Computed values

Task: estimate the PBE+D3(BJ) result for Zn5S2Se3 (I-4m2).
Answer: cell volume per atom 21.3 Å3/atom

Q: What does PBEsol give for CaY2CrO6 (R-3, #148) (-1% isotropic strain within the (0001) plane)?
A: The perpendicular strain ε⊥ along the (0001) normal is 0.542 %.

Q: What does r2SCAN give for Hf3Nb2N5 (R-3m, #166) (+1% strain along the [1-100] axis, no transverse cell relaxation)?
A: The DOS within ~0.2 eV of EF is 0.343 states/eV per atom, the strain-induced change in total energy is 1.675 meV/atom and the uniaxial stress (tension positive) is 4.946 GPa.

Q: What does r2SCAN give for B2 TiRu (Pm-3m) (remark: doubtful: it includes the strain energy of another functional's geometry)?
A: The formation energy from the elements is -0.84 eV per atom.
Measurements on TiRu (Pm-3m) find a formation enthalpy of -154 kJ/mol, or -0.7981 eV/atom (calorimetry).

Task: estimate the HSE06@PBE result for LiInS2 (Pna21, #33) ([100]–[010] shear strain: +2.25%).
Answer: computed energy gap 3.09 eV
When unstrained LiInS2 (Pna21) is measured, the band gap is 3.59 eV (298 K).

Q: What does PET-OMAD-S (machine-learned potential) give for Co3NiSi4 (R3, #146) (-3% (0001) biaxial strain, out-of-plane dimension fixed)?
A: The strain-induced change in total energy is 34.18 meV/atom and the mean biaxial stress (tension positive) is -18.45 GPa.

Q: What does HSE06 give for K5NaSe3 (P-62m, #189)?
A: The computed energy gap is 2.00 eV.

Q: What does r2SCAN give for Cu2GaAlO4 (P-3m1)?
A: The electron effective mass is 0.54 m_e.

Task: estimate the PBEsol result for PdO2 (Fm-3m, #225).
Answer: DOS within ~0.2 eV of EF 0.587 states/eV per atom, mean Fermi speed 4.059 10⁵ m/s and energy relative to the rutile phase 199.5 meV/atom

Task: estimate the PBE result for TaWGeSi3 (Amm2, #38).
Answer: formation energy from the elements -0.26 eV per atom

Q: What does PET-OMat-S (machine-learned potential) give for CaGe4S5 (I4/mmm)?
A: The formation energy from the elements is -0.58 eV per atom.

Q: What does PBEsol give for wurtzite BeSe?
A: The static εr is 7.7.

Q: What does PBEsol give for Ni2AgCuAl2 (Amm2, #38) (+2.4% isotropic strain within the (001) plane)?
A: The DOS within ~0.2 eV of EF is 0.399 states/eV per atom, the strain-induced change in total energy is 14.23 meV/atom and the mean biaxial stress (tension positive) is 6.055 GPa.

Task: estimate the r2SCAN result for BiRuO3 (R3c, #161).
Answer: formation energy from the elements -1.08 eV per atom

Task: estimate the PBEsol result for orthorhombic CaTiO3 (+1% strain along the [001] axis, no transverse cell relaxation).
Answer: ⟨dNN⟩ 2.029 Å, shortest bond length from Ca to its first coordination sphere 2.335 Å and first-shell Ca bond distance (max.) 2.671 Å

Q: What does PBE give for MnCuCo2Pt2Ni2 (P4/mmm)?
A: The formation energy from the elements is -0.03 eV per atom.

Q: What does r2SCAN give for AlInGa6Sb8 (F-43m, #216) (+2% isotropic strain within the (110) plane)?
A: The cell volume per atom is 30.6 Å3/atom.

Task: estimate the r²SCAN+rVV10 result for rock-salt NbC (Fm-3m).
Answer: bulk modulus 315 GPa
In the lab, NbC (Fm-3m) shows a bulk modulus of 296 GPa.

Q: What does LDA give for cubic CsCdBr3 (cell parameters taken from CsGeBr3)?
A: The electron effective mass is 0.14 m_e.

Q: What does PBE give for Cs2SnPbCl3Br3 (Pm, #6) (P = 4.5 GPa)?
A: The cell volume per atom is 32.0 Å3/atom.

Q: What does PBEsol give for CaMg2Sb2 (P-3m1, #164) (+2.4% isotropic strain within the (10-10) plane)?
A: The static εr is 18.0.

Task: estimate the LDA result for TaP (P-6m2, #187).
Answer: minimum optical phonon frequency ω_min at the Γ point (imaginary modes negative) 349.6 cm-1

Q: What does PET-MAD-S 1.6+D3(BJ) (machine-learned potential) give for hawleyite (CdS) (+1.5% isotropic strain within the (111) plane)?
A: The strain-induced change in total energy is 3.362 meV/atom and the mean biaxial stress (tension positive) is 1.389 GPa.

Task: estimate the PBE result for Sr3Nb2S7 (C2/m, #12) (P = 0.5 GPa).
Answer: DOS within ~0.4 eV of EF 0.268 states/eV per atom